Calculated properties

Formula, Symmetry, System, Functional, Remark, Result, experiment
Ge3Si, P2_1/m, -, HSEsol, -, calculated widest gap near the Fermi level 0.558 eV; calculated gap between filled and empty levels 0.558 eV, -
In2PSb, P1, -, r2SCAN50, -, calculated widest gap near the Fermi level 2.792 eV; calculated gap between filled and empty levels 2.792 eV, -
Zn2Si3O8, C2/m, "Cd substituting for Zn, 1 in 6", r2SCANh, -, calculated widest gap near the Fermi level 4.709 eV; calculated gap between filled and empty levels 4.709 eV, -
BiSF, P63mc, -, LDA, -, calculated widest gap near the Fermi level 1.483 eV; calculated gap between filled and empty levels 1.483 eV, -
Bi4Sb2S2Te7, P1, -, rVV10, -, calculated widest gap near the Fermi level 0.236 eV; calculated gap between filled and empty levels 0.236 eV, -
SrYF5, C2/c, "Br substituting for F (2-fold site), 1 in 20", DD-r2SCANH, -, calculated widest gap near the Fermi level 9.973 eV; calculated gap between filled and empty levels 9.973 eV, -
orthorhombic CaTiO3, -, "substitutional Mg on the Ca site, 1 out of 8", SCAN0, -, calculated widest gap near the Fermi level 5.095 eV; calculated gap between filled and empty levels 5.095 eV, undoped CaTiO3 (Pnma): band gap = 3.5 eV (approximate value)
CsK3Au2Sb2, Pm, "neutral antisite Au on the Cs sublattice, 32 atoms per supercell", B1WC, -, calculated widest gap near the Fermi level 1.561 eV; calculated gap between filled and empty levels 1.561 eV, -
Cd5ZnS5Se, Cm, "neutral Li interstitial, 36-atom cell", HSE06, -, calculated widest gap near the Fermi level 1.934 eV; calculated gap between filled and empty levels 0.000 eV, -
stannite Cu2ZnSnS4, -, "substitutional Be on the Zn site, 1 out of 4", HSE06, -, calculated widest gap near the Fermi level 1.199 eV; calculated gap between filled and empty levels 1.199 eV, -
LiSc2TaO6, R3, "neutral vacant O site (4-fold site), 70 atoms per supercell", HSE06, -, calculated widest gap near the Fermi level 3.834 eV; calculated gap between filled and empty levels 2.124 eV, -
CoPO4, Pnma, "As substituting for P, 12.5% As", HSE06, not the ground state, calculated widest gap near the Fermi level 2.788 eV; calculated gap between filled and empty levels 2.788 eV; net spin moment of the cell 32 μB; largest spin moment on one atom 3.173 μB, -
InAl4P4Sb, R3m, "neutral antisite In on the Al sublattice (site 4 of 4), 40 atoms per supercell", PBEsol, -, calculated widest gap near the Fermi level 0.221 eV; calculated gap between filled and empty levels 0.221 eV, -
BeV2O6, C2, "neutral V interstitial, 36-atom cell", PBE0, -, calculated widest gap near the Fermi level 3.058 eV; calculated gap between filled and empty levels 3.058 eV; net spin moment of the cell 5 μB, -
M-YTaO4, C2/c, -, evGW0@r2SCAN, -, calculated widest gap near the Fermi level 6.237 eV; calculated gap between filled and empty levels 6.237 eV, "optical gap = 5.0 eV (single crystal, absorption edge from Tauc plots of polarized transmittance)"
B2CS, I-42d, -, LDA, -, calculated widest gap near the Fermi level 1.198 eV; calculated gap between filled and empty levels 1.198 eV, -
AlB5P5As, Pm, "neutral vacant B site (site 5 of 5), 24 atoms per supercell", GFN1-xTB (tight binding), -, calculated widest gap near the Fermi level 0.658 eV; calculated gap between filled and empty levels 0.000 eV, -
Ni2GeO4, Fd-3m, "Ta substituting for Ge, 1 in 4", r²SCAN, -, calculated widest gap near the Fermi level 2.127 eV; calculated gap between filled and empty levels 0.000 eV, -
PdPt3S4, P42/m, "Se substituting for S, 1 in 16", HSE06, -, calculated widest gap near the Fermi level 1.193 eV; calculated gap between filled and empty levels 1.193 eV, -
Na2SVO4F3, P-1, "neutral vacant vanadium site (site 1 of 2), 44 atoms per supercell", r²SCAN, -, calculated widest gap near the Fermi level 0.529 eV; calculated gap between filled and empty levels 0.529 eV, -
Nb2Ir2GaBi, Fdd2, -, HSE06, -, calculated widest gap near the Fermi level 1.097 eV; calculated gap between filled and empty levels 1.097 eV, -
MgCd2Zn2Se5, R3m, "neutral Se vacancy (next to 1 Cd and 3 Mg), 40-atom cell", r²SCAN, -, calculated widest gap near the Fermi level 1.461 eV; calculated gap between filled and empty levels 1.461 eV, -
Lu2TiO5, C2/c, "neutral vacant Lu site, 32 atoms per supercell", N12-SX, -, calculated widest gap near the Fermi level 1.936 eV; calculated gap between filled and empty levels 1.109 eV; net spin moment of the cell 3 μB; largest spin moment on one atom 0.712 μB, -
johachidolite CaAlB3O7, -, -, HSE06, -, calculated widest gap near the Fermi level 7.282 eV; calculated gap between filled and empty levels 7.282 eV, -
sphalerite ZnTe, -, -, HSE06, -, calculated widest gap near the Fermi level 2.158 eV; calculated gap between filled and empty levels 2.158 eV, band gap = 2.25 eV (zinc blende)
InAl5As6, R3, "neutral In self-interstitial, 24 atoms per supercell", HSE06, -, calculated widest gap near the Fermi level 0.913 eV; calculated gap between filled and empty levels 0.000 eV, -
Cd2Zn2S3Se, R3m, "Sb substituting for Cd (site 1 of 2), 1 in 8", HISS, "doubtful: the run may have ended in a false, metastable or unconverged electronic or spin state", calculated widest gap near the Fermi level 1.698 eV; calculated gap between filled and empty levels 0.000 eV, -
Cd3ZnSe2Te2, R3m, "neutral vacant Se site (site 1 of 2), 32 atoms per supercell", DD-r2SCANH, -, calculated widest gap near the Fermi level 1.312 eV; calculated gap between filled and empty levels 1.312 eV, -
ZnVF5, C2/c, "O substituting for F (site 1 of 3), 5% O", HSE06, -, calculated widest gap near the Fermi level 3.053 eV; calculated gap between filled and empty levels 3.053 eV; net spin moment of the cell 7 μB; largest spin moment on one atom 1.640 μB, -
LiNbO3-type ZnTiO3, -, "substitutional Zr on the Ti site, 1 out of 8", r2SCAN+rVV10, -, calculated widest gap near the Fermi level 3.306 eV; calculated gap between filled and empty levels 3.306 eV, undoped ZnTiO3 (R-3): band gap = 3.06 eV
SnSi7Ge8, C2, -, GFN1-xTB (tight binding), -, calculated widest gap near the Fermi level 0.273 eV; calculated gap between filled and empty levels 0.273 eV, -
Y2Sc2In3N7, R3m, "neutral vacant In site (site 1 of 3), 42 atoms per supercell", vdW-DF-cx, "doubtful: the moment doesn't fit the electron count, so bands are partly filled on this k-mesh", calculated widest gap near the Fermi level 1.301 eV; calculated gap between filled and empty levels 0.000 eV, -